DFT results

According to r2SCAN+rVV10, SrCdHf₂O₆ (R3, no. 146) has a magnetic moment of 0.00 μB/atom.

At the DFT (PBE) level, antimony(III) oxyfluoride (Ibam, no. 72) shows a magnetic moment of 0.00 μB/atom.

According to r2SCAN+U+rVV10, LiMnTiCl₆ (P312, no. 149) has a magnetic moment of 0.00 μB/atom.

According to DFT (r2SCAN), NaGaH₃ (P-3, no. 147) has a magnetic moment of 0.00 μB/atom.

According to r2SCANh, magnesium metastannate (R32, no. 155) has a magnetic moment of 0.00 μB/atom.

At the r2SCAN+rVV10 level, RbKPdO₂ (Imm2, no. 44) shows a magnetic moment of 0.00 μB/atom.

At the DFT (r2SCAN) level, Gd₄Ni₃Os₃Ga₂ (C2/m, no. 12) shows a magnetic moment of 2.40 μB/atom.

According to DFT (r2SCAN), MnCoAl2 (P4/mmm) has a magnetic moment of 0.64 μB/atom.

At the DFT (r2SCAN) level, Li3Ni4Zn4Ga5 (P-43m) shows a magnetic moment of 0.00 μB/atom.

At the DFT (r2SCAN) level, NbBe₃ (R-3m, no. 166) shows a magnetic moment of 0.00 μB/atom.

At the r2SCAN+U level, Na₂FeTeO₆ (P-31c, no. 163) (remark: the magnetic order is undecided) shows a magnetic moment of 0.20 μB/atom.

According to DFT (r2SCAN), Ba₂H₄P₂O₆(HPO₃) (P1, no. 1) has a magnetic moment of 0.00 μB/atom.

At the r2SCAN+rVV10 level, GaGeSe (R-3m, no. 166) shows a magnetic moment of 0.00 μB/atom.

At the DFT (r2SCAN) level, Ho₃Mg₃PdIn₂ (P-62m, no. 189) (remark: 4f moments left out) shows a magnetic moment of 0.00 μB/atom.

According to DFT (r2SCAN), ScHfOs₂ (Fm-3m, no. 225) has a magnetic moment of 0.00 μB/atom.

Experimentally, UCoGe (Pnma) has a saturation moment per atom of 0.016 μB (orthorhombic TiNiSi type, single crystal, 0 K, magnetization versus temperature). At the DFT (r2SCAN) level, UCoGe (Pnma, no. 62) (remark: the magnetic order is undecided) shows a magnetic moment of 0.38 μB/atom.